{"compound": "La4MgSi3O13", "space_group": "P63, #173", "method": "r2SCAN meta-GGA", "elastic shear modulus [GPa]": 53, "E [GPa]": 141}
{"compound": "Mg2VO3", "space_group": "P-3m1", "method": "r2SCAN+U", "mean free path at which the normalized cumulative κ_ph reaches 0.5 at 300 K in r²SCAN+U BTE calculations [nm]": 27.5, "four-phonon contribution to the total scattering rate of heat-carrying phonons at 300 K (BTE, r2SCAN+U) [%]": 7.1, "normalised phonon thermal conductivity κ_ph/κ_ph,bulk at grain size d = 50 nm and T = 300 K (r2SCAN+U) [%]": 54.9}
{"compound": "Zr4SiN2", "space_group": "Cmcm, #63", "method": "r2SCAN meta-GGA", "r2SCAN resistivity of a square wire of width 8 nm at 300 K, including any spin-orbit correction [μΩ cm]": 56.5, "Drude momentum relaxation time of electrons at 300 K in r2SCAN, with any spin-orbit coupling correction included [fs]": 8.7, "ρ_ph(77 K) from Ziman's formula (r2SCAN, with any SOC correction) [μΩ cm]": 7.38, "ħω_p (r2SCAN, incl. any SOC correction) [eV]": 2.88, "relative increase in electron-phonon resistivity with temperature at 300 K in r²SCAN (spin-orbit correction included, if any) [% per K]": 0.407, "r2SCAN electrical resistivity anisotropy ratio (max/min, including any SOC correction)": 2.80}
{"compound": "strontium tetraborate (SrB4O7)", "space_group": "Pmn21, #31", "measured": "optical gap = 10.33 eV (orthorhombic Pmn21, optical absorption edge)", "method": "HSE06 hybrid DFT", "calculated bandgap [eV]": 9.2}
{"compound": "ordered K0.625Na0.375Ta0.625Nb0.375O3", "space_group": "P1, #1", "method": "r2SCAN meta-GGA", "magnetization M [μ_B/atom]": 0.0}
{"compound": "ScPtCu2", "space_group": "I4/mmm", "method": "r2SCAN meta-GGA", "ΔE_f [eV/atom]": -0.6}
{"compound": "ScAlCO", "space_group": "P63mc, #186", "method": "r2SCAN meta-GGA", "bulk modulus B [GPa]": 185}
{"compound": "silver cadmium aluminum sulfide (AgCd2AlS4)", "space_group": "I-42m, #121", "method": "phonons at Γ and the response to a field (r2SCAN)", "relative permittivity ε_r (static, AMSET input)": 8.5, "effective energy of the polar optical phonons [meV]": 34}
{"compound": "gadolinium vanadium oxide (GdV2O4)", "space_group": "Fddd, #70", "method": "r2SCAN+U", "calculated bandgap [eV]": 0.8}
{"compound": "Cu2MgSnS4", "space_group": "I-42m", "method": "Boltzmann equation in r2SCAN+rVV10", "coherence fraction κ_C/(κ_P + κ_C) at 300 K from r2SCAN BTE calculations [%]": 2.19, "ratio of largest to smallest principal lattice thermal conductivity at 300 K from the phonon Boltzmann equation at the r²SCAN level": 1.14, "lattice thermal conductivity along the least conductive direction at 300 K (BTE, r2SCAN) [W/mK]": 5.84, "average phonon broadening relative to mode frequency at 300 K from the BTE with the r2SCAN functional [%]": 3.06, "mean κ_lat at T = 300 K obtained by solving the phonon Boltzmann equation with r2SCAN force constants [W/mK]": 6.38}
{"compound": "titanium tin oxide (TiSn2O4)", "space_group": "P42/mbc, #135", "method": "Boltzmann equation in r2SCAN+U", "wave-like tunneling fraction of the lattice thermal conductivity at 300 K from the Boltzmann transport equation with r2SCAN+U [%]": 11.67, "average phonon linewidth-to-frequency ratio at 300 K from the Boltzmann transport equation with r2SCAN+U [%]": 3.93}
{"compound": "SrMg4Ga2", "space_group": "Cmmm", "method": "r2SCAN meta-GGA", "ΔE_f [eV/atom]": -0.3}
{"compound": "Mg4Al3 intermetallic", "space_group": "P6/mmm, #191", "method": "r2SCAN+rVV10", "V/N [Å³ per atom]": 20}
{"compound": "zirconium disilicide (ZrSi2)", "space_group": "Cmcm, #63", "method": "r2SCAN with the coupling to phonons", "electronic heat capacity coefficient calculated with r2SCAN, after any correction for spin-orbit interaction [mJ/(mol K²)]": 1.79}
{"compound": "strontium tin oxide (Sr2Sn3O8)", "space_group": "P63mc, #186", "method": "r2SCAN meta-GGA", "electron effective mass for density of states calculations [m0]": 0.37, "DOS effective mass m_d* for holes [m0]": 16.84, "minimum energy separation to the next conduction band for states near the CBM [eV]": 0.90, "electron effective mass in the lightest direction [m0]": 0.32, "heaviest principal electron mass [m0]": 0.49, "abs(E_c↑ − E_c↓) [eV]": 0.00}
{"compound": "scandium tellurate (Sc2TeO6)", "space_group": "P321, #150", "method": "r2SCANh", "calculated bandgap [eV]": 4.8}
{"compound": "silver aluminum telluride (AgAlTe2)", "space_group": "I-42d, #122", "method": "r2SCAN meta-GGA", "r2SCAN electron-phonon coupling constant λ at a doping of 0.1 holes per atom": 0.53, "r2SCAN logarithmically averaged phonon energy ħω_log at a doping of 0.1 holes per atom [meV]": 6.1, "superconducting critical temperature T_c at a hole doping of 0.1 per atom (anisotropic theory, r2SCAN) [K]": 1.0, "superconducting T_c at 0.1 holes/atom (r2SCAN) [K]": 0.9}
{"compound": "lanthanum silver telluride (LaAgTe2)", "space_group": "P3m1, #156", "method": "HSE06 hybrid DFT", "a-axis lattice thermal conductivity at 300 K (BTE, HSE06) [W/mK]": 1.58, "b-axis lattice thermal conductivity at 300 K (HSE06, phonon BTE) [W/mK]": 1.58, "BTE-predicted c-direction phonon thermal conductivity κ_ph at 300 K in HSE06 [W/mK]": 0.89, "phonon mean-free-path at a normalised accumulated thermal conductivity of 0.5 at 300 K (Peierls–Boltzmann equation, HSE06) [nm]": 38.9, "HSE06-BTE average κ_lat at 300 K with no isotope scattering [W/mK]": 1.35, "fractional four-phonon scattering rate Γ_4/Γ_tot of heat-carrying phonons at 300 K from the HSE06 Boltzmann transport equation (BTE) [%]": 18.4}
{"compound": "GdSn", "space_group": "Cmcm", "method": "r2SCAN meta-GGA", "V/N [Å³ per atom]": 28}
{"compound": "gadolinium titanium oxysulfide (Gd2Ti2O5S2)", "space_group": "I4/mmm, #139", "method": "r2SCAN meta-GGA", "bulk modulus B [GPa]": 139}
{"compound": "Ru3Rh7 intermetallic", "space_group": "C2/m, #12", "method": "r2SCAN meta-GGA", "elastic shear modulus [GPa]": 181, "E [GPa]": 452}
{"compound": "Ba3O2Br", "space_group": "P21/m, #11", "method": "r2SCAN meta-GGA", "V/N [Å³ per atom]": 34}
{"compound": "potassium indium telluride (KInTe2)", "space_group": "I4/mcm, #140", "method": "HSE06 hybrid DFT", "κ_L along the highest-κ_L direction (BTE, HSE06, 300 K) [W/mK]": 2.31}
{"compound": "SrPo", "space_group": "Fm-3m", "method": "Boltzmann equation in r2SCAN", "coherence fraction κ_C/(κ_P + κ_C) at 300 K from r2SCAN BTE calculations [%]": 0.58, "ratio of largest to smallest principal lattice thermal conductivity at 300 K from the phonon Boltzmann equation at the r²SCAN level": 1.00, "lattice thermal conductivity along the least conductive direction at 300 K (BTE, r2SCAN) [W/mK]": 6.28, "mode-averaged phonon linewidth normalized by frequency at 300 K with the r2SCAN meta-GGA [%]": 1.2, "mean κ_lat at T = 300 K obtained by solving the phonon Boltzmann equation with r2SCAN force constants [W/mK]": 6.28}